We ran DFT (r2SCAN) on GdTa₂BeB₅ (gadolinium tantalum beryllium boride) [P6₃/mmc] (remark: the magnetic order is undecided) and found that its largest atomic moment is 7.00 μB, its magnetisation is 0.00 T, its size of the spin polarisation at Fermi level is 0.0 % and its lead of parallel spins over the best other order is -1 meV per magnetic atom.
We ran DFT (r2SCAN) on K2AgCuF6 [P4/mbm] and found that its volume is 14.9 Å³ per atom.
When rhombohedral YOF is calculated with G0W0 from r²SCAN, the computed excess of the least direct gap over the band gap by G0W0, before the exciton is 0.00 eV.
We ran r²SCAN+U+rVV10 on ScVO₃ (scandium vanadium oxide) [P6₃mc] (remark: the magnetic order is undecided) and found that its magnetic moment is 0.40 μB per atom.
When the Mn-V-Sn compound Mn₂VSn [Fm-3m] is calculated with DFT-PBEsol, the volume is 13.1 Å³ per atom.
We ran hybrid DFT (HSE06) on AgUF₆ (silver uranium fluoride) [P4₂/mcm] and found that its formation energy is -3.18 eV per atom.
We ran DFT-PBE on BeF₂ (beryllium fluoride) [P4₂/mmc] and found that its density is 1.27 g/cm³, its energy above competing phases is 62 meV/atom and its cohesive energy is 5.21 eV/atom. In experiments on BeF2 (amorphous, glass), the density is 1.982 g/cm³. In experiments on BeF2 (phase not stated), the cohesive energy is 1502 kJ/mol (atomization energy of the solid, per formula unit).
We ran DFT (r2SCAN) on Lu3ZnN [Pm-3m] and found that its density is 10.24 g/cm³, its cohesive energy is 4.80 eV/atom and its states at Fermi level is 0.29 per eV per atom.
When CdCr₂Se₄ (cadmium chromium selenide) [P6₃mc] is calculated with DFT (r2SCAN), the formation energy is -0.78 eV per atom.
We ran DFT (r2SCAN) on Ba₂C₂S [P4/nmm] and found that its magnetic moment is 0.00 μB per atom.
When KEuCl3 [Cmcm] is calculated with r²SCAN+rVV10, the volume is 28.3 Å³ per atom.
When NbNBr [Pmmn] is calculated with r²SCAN+rVV10, the magnetic moment is 0.00 μB per atom.
When the Co-Pt compound Co₄Pt [P6₃/mmc] is calculated with DFT (r2SCAN), the volume is 12.0 Å³ per atom.
When hollandite-type KTi₄O₈ is calculated with DFT (r2SCAN), the formation energy is -3.19 eV per atom.
When SmMnCoSiC [C2/m] is calculated with a learned potential, on a structure that the potential relaxed and DFT didn't, the volume by a learned potential, on a structure that it relaxed and DFT didn't is 13.77 Å³ per atom, the formation energy by a learned potential, on a structure that it relaxed and DFT didn't is -0.497 eV per atom and the energy above rivals by a learned potential, on a structure that it relaxed and DFT didn't is 14 meV per atom.
We ran a learned potential, which relaxed it where DFT didn't on CsSnI₃ (cesium tin iodide) [Pnma] and found that its volume, as a learned potential alone relaxes it is 46.79 Å³ per atom, its formation energy, as a learned potential alone relaxes it is -1.020 eV per atom and its energy above rivals, as a learned potential alone relaxes it is 50 meV per atom.
When K₂Co(HPO₃)₂·2H₂O [C2/m] is calculated with DFT (r2SCAN), the formation energy is -1.59 eV per atom.
We ran r²SCAN+rVV10 on Cs₂SnGeBr₆ [Cm] and found that its density is 4.22 g/cm³, its energy above competing phases is 21 meV/atom and its cohesive energy is 3.09 eV/atom.
When GaF₃ (gallium fluoride) [R-3] is calculated with DD-r²SCANH with spin-orbit coupling, the computed band gap is 12.28 eV. As measured, GaF3 (R-3c) has a band gap of 9.8 eV.
When Mn₅AlTe₈ (manganese aluminum telluride) [P3m1] is calculated with r²SCAN+rVV10, the magnetic moment is 0.00 μB per atom.
We ran hybrid DFT (HSE06) on Rb2SbBrCl4 [C2] and found that its computed band gap is 2.10 eV.
When MgZrF6 [Fm-3m] is calculated with DFT-PBE, the volume is 16.4 Å³ per atom.
When LiCaSi (lithium calcium silicide) [Immm] is calculated with DFT (r2SCAN), the formation energy is -0.30 eV per atom.
We ran r²SCAN+rVV10 on RbUO₃Cl [P2₁/m] and found that its volume is 20.5 Å³ per atom. As measured, it has a volume of 20.88 Å³/atom (296 K, diffraction).
When BaRu₄As₁₂ (barium ruthenium arsenide) [Im-3] is calculated with DFT-PBE, the volume is 19.0 Å³ per atom.
When the Li-Sr-Eu-Bi compound Li₂SrEuBi₂ [P-3m1] is calculated with DFT (r2SCAN) (remark: the magnetic order is undecided), the magnetic moment is 0.00 μB per atom.
We ran hybrid DFT (HSE06) on TlBiPo₂ [Fd-3m] and found that its computed least direct gap is 0.38 eV.
When TiVF8 [P4/mmm] is calculated with r²SCAN+U, the computed least direct gap is 1.98 eV.
When AlCrSbO6 [C2/m] is calculated with r²SCAN+U, the density is 5.46 g/cm³, the energy above competing phases is 25 meV/atom and the states at Fermi level is 0.17 per eV per atom.
We ran DFT (r2SCAN) on KRh₂Sb₂ (potassium rhodium antimonide) [I4/mmm] and found that its shear modulus is 23 GPa and its Young's modulus is 59 GPa.
We ran hybrid DFT (HSE06) on Ba₂PtTe (barium platinum telluride) [R-3m] and found that its computed least direct gap is 1.73 eV.
When TlRhSn₂S₆ (thallium rhodium tin sulfide) [Cmcm] is calculated with r²SCAN+rVV10, the density is 4.77 g/cm³, the energy above competing phases is -36 meV/atom and the cohesive energy is 3.95 eV/atom.